Compound	Symmetry	experiment	Method	Bulk modulus B [GPa]
triclinic Sn₅Ti₅O₁₄	P1, #1	-	r²SCAN+U+rVV10	62
monoclinic Ni₃Na₂O₅	C2/m, #12	-	r²SCAN+U+rVV10	135
Sc4GeSe3	Pm-3m	-	r²SCAN+rVV10	90
cubic HfNi₂Ge	Fm-3m, #225	-	r2SCAN	183
PrNi5B2	P4/mmm	-	r2SCAN	131
BeTe	F-43m	bulk modulus = 66.8 GPa (zinc blende (B3), powder, 300 K)	r²SCAN+rVV10	61
triclinic RhNi₁₅Si₈O₃₂	P-1, #2	-	r²SCAN+U	223
tetragonal Au₃Ag₂	P4/m, #83	-	r²SCAN+rVV10	145